{"compound": "Ru", "space_group": "Pm-3n", "method": "LDA", "calculated energy gap [eV]": 0.0, "measured": "Ru (P63/mmc): band gap 0 eV (a metal, no gap)"}
{"compound": "Al₅AsInSb₅", "space_group": "P3m1, trigonal", "method": "HSE06", "calculated minimum vertical band gap [eV]": 0.541}
{"compound": "MgS₃TeZn₃", "space_group": "P3m1, trigonal", "system": "applied [0001]–[1-100] shear of +2.25%", "method": "r2SCAN", "average nearest-neighbour interatomic distance [Å]": 2.382, "d_min(S–first shell) [Å]": 2.321, "distance from sulfur to the furthest atom in its first coordination sphere [Å]": 2.456}
{"compound": "SrLaSn4", "space_group": "P2/m", "method": "MACE-MPA-0 (machine-learned potential)", "cell volume per atom [A^3/atom]": 32}
{"compound": "LaY₄", "space_group": "R-3m, rhombohedral", "method": "rVV10", "remark": "doubtful: it includes the strain energy of another functional's geometry", "formation energy from the elements [eV per atom]": 0.0}
{"compound": "AgBrGa₂S₃", "space_group": "Cm, monoclinic", "method": "HSE06", "calculated minimum vertical band gap [eV]": 2.535}
{"compound": "InMnRh₂", "space_group": "P4/mmm, tetragonal", "system": "(001) in-plane biaxial strain of -1%", "method": "PBEsol", "frequency of the lowest Γ-point optical mode (negative values denote imaginary frequencies) [cm-1]": 131.7}
{"compound": "LaNaO₆Ti₂", "space_group": "P4/mmm, tetragonal", "system": "at 7.5 GPa", "method": "SevenNet-0 (machine-learned potential)", "cell volume per atom [A^3/atom]": 11}